Within hybrid DFT (HSE06), ScZrN2 (#166) is found to have a theoretical VBM–CBM gap of 0.00 eV. Within r²SCAN+U, LiCrGeO4 (#26) is found to have an energy relative to competing phases of 39 meV/atom. TlBiO2 (#82) was studied in r²SCAN+rVV10, where its total magnetic moment per atom equals 0.00 Bohr magnetons per atom. NaIrSe2 (#166) was studied in DFT (r2SCAN), where its formation energy equals -0.72 eV atom⁻¹. Y2GaSbO7 (#74) was studied in DFT (r2SCAN), where its formation energy equals -2.82 eV atom⁻¹. Rb2UO4 (#139) was studied in DFT (r2SCAN), where its formation energy equals -2.84 eV atom⁻¹. In the lab, it shows a formation enthalpy of -1923 kJ/mol (298.15 K, solution calorimetry). Within hybrid DFT (HSE06), AgTe2I (#14) is found to have a theoretical minimum direct band gap of 1.70 eV. CsIr2B2 (I4/mmm) was studied in r²SCAN+rVV10, where its volume equals 20.3 Å3/atom.